Simulation summary

MnAsS (Pnma) / MACE-MPA-0 (machine-learned potential) (remark: not the ground state; without LO-TO splitting) / highest Γ-point phonon frequency 291 cm^-1
InAlO3 (I4/mcm) / MACE-MPA-0 (machine-learned potential) / lowest optical phonon frequency at Γ (imaginary shown as negative) -274.3 cm^-1
Hf3NiSi4 (Pm, No. 6), at the lattice parameters of Ti3NiSi4 / DFT-PBEsol / D(E) averaged from about 0.2 eV below to about 0.2 eV above E_F 0.403 states/eV per atom
Ba6SnSiO10 (I-42m, No. 121) / DFT-PBEsol / volume per atom 17.5 Å3/atom
NiTa2O6 (P-1, No. 2), +1% (001) biaxial strain / DFT-PBEsol (remark: doubtful: the result may have an error that comes from the set-up or the analysis) / m_e* 3.18 m_e
Li4PH (I41/a, No. 88) / DFT-PBE / formation energy from the elements -0.54 eV atom⁻¹
RbLiTa2O6 (Amm2) / DFT-PBE / formation energy from the elements -2.61 eV atom⁻¹
Pb3Sn2S2Se3 (R3m, No. 160) / DFT-PBEsol / a 4.212 Å / c 51.58 Å / density 7.292 g/cm3 / mean NN distance 2.962 Å / minimum first-shell distance around S 2.889 Å / first-shell S bond distance (max.) 2.969 Å
CaCdF4 (P4/mmm, No. 123), +1.6% (100) biaxial strain / PET-OMAD-S+D3(BJ) (machine-learned potential) / volume per atom 13.1 Å3/atom
VReTe4 (P-6m2, No. 187), at the lattice parameters of MoReTe4 / rev-vdW-DF2 / D(E) averaged from about 0.2 eV below to about 0.2 eV above E_F 0.695 states/eV per atom / spin polarisation near the Fermi level -21.88 % / largest single-site spin moment (m_max) 0.754 Bohr magnetons
ferroelectric LiNbO3 (R3c, No. 161) / DFT-PBEsol / a 5.133 Å / c 13.81 Å / density 4.674 g/cm3 / mean NN distance 1.917 Å / minimum first-shell distance around Nb 1.884 Å / first-shell Nb bond distance (max.) 2.111 Å [experiment: a = 5.15, c = 13.864 Å (single crystal, congruent composition, Li/Nb = 0.944), density 4.628 g/cm³ (ilmenite, single crystal)]
rock-salt NaI / DFT (r2SCAN) / volume per atom 33.5 Å3/atom [experiment: volume 33.90 Å³/atom (diffraction)]
Sr2NbAuO6 (Fm-3m) / DFT-PBE / volume per atom 14.1 Å3/atom
Ta2O5 (Cmmm), -1% biaxial strain in the (001) plane / DFT-PBEsol / a 3.807 Å / b lattice parameter 12.89 Å / c 3.870 Å / density 7.730 g/cm3 / mean NN distance 1.923 Å / minimum first-shell distance around Ta 1.886 Å [experiment: unstrained Ta2O5 (phase not stated): density 8.02 g/cm³]
CdMnSeTe (Cm, No. 8), -1.5% [100] uniaxial strain / DFT (LDA) / magnetic moment 0.00 Bohr magnetons per atom
hexagonal HfRuP, -1% (11-20) biaxial strain / DFT-PBEsol / a 6.335 Å / c 3.706 Å / density 11.90 g/cm3 / mean NN distance 2.497 Å / minimum first-shell distance around Hf 2.642 Å / first-shell Hf bond distance (max.) 3.346 Å [experiment: unstrained HfRuP (ordered Fe2P type, P-62m): a = 6.414, c = 3.753 Å]
GeSi3O8 (C2, No. 5), +1% (001) biaxial strain / rigid-ion Morse (force field) / volume per atom 14.9 Å3/atom
Sc4In3N7 (C2/m, No. 12) / DFT-PBEsol / volume per atom 11.8 Å3/atom
Sc2PbTiO6 (Pmn21, No. 31) / DFT-PBE / volume per atom 12.3 Å3/atom
Nb2MoRu9 (P4/mmm, No. 123), -3% (110) biaxial strain / DFT (r2SCAN) / volume per atom 13.8 Å3/atom
RuNi3Si8 (Cmmm), +0.5% biaxial strain in the (001) plane / MACE-MPA-0 (machine-learned potential) / volume per atom 13.9 Å3/atom
SnGe3O8 (C2/m, No. 12), +1% (001) biaxial strain / DFT-PBE / first-shell O bond distance (max.) 2.081 Å / ε_zz (z normal to the (001) plane) -1.110 %
B1 HoAs, -1.5% (110) biaxial strain / revTPSS (remark: not the ground state) / magnetic moment 1.98 Bohr magnetons per atom
CuCr4AlS8 (F-43m) / DFT-PBE / volume per atom 17.7 Å3/atom
NbTiGe2 (Cmmm, No. 65) / DFT-PBE / D(E) averaged from about 0.2 eV below to about 0.2 eV above E_F 0.545 states/eV per atom / mean magnitude of the group velocity on the Fermi surface 3.972 10⁵ m/s
SnHfO4 (P-421m), +3% uniaxial strain along [110], other dimensions held / HSE06@PBE / theoretical direct band gap 4.140 eV
Zn2SSe (P3m1, No. 156), at a pressure of 0.5 GPa / DFT-PBEsol / lowest optical phonon frequency at Γ (imaginary shown as negative) 60.15 cm^-1 / orientationally averaged electronic relative permittivity ε_r,∞ 6.600
β-FeP4, -3% (001) biaxial strain / DFT-PBEsol (remark: doubtful) / hole effective mass (harmonic mean over directions) 0.748 m_e
W2Mo2Se3Te5 (Pm) / PBE+D3(BJ) / minimum first-shell distance around Mo 2.519 Å / first-shell Mo bond distance (max.) 2.834 Å
CaHBr (P4/nmm), -1% biaxial strain in the (001) plane / r2SCAN+D3(BJ) / lowest optical phonon frequency at Γ (imaginary shown as negative) 82.31 cm^-1
In2Ga5AlP8 (P3m1, No. 156), +1% [1-100] uniaxial strain / PET-OMAD-S (machine-learned potential) / volume per atom 21.6 Å3/atom
ZnSnN2 (P-4m2, No. 115) / DFT-PBEsol / volume per atom 13.6 Å3/atom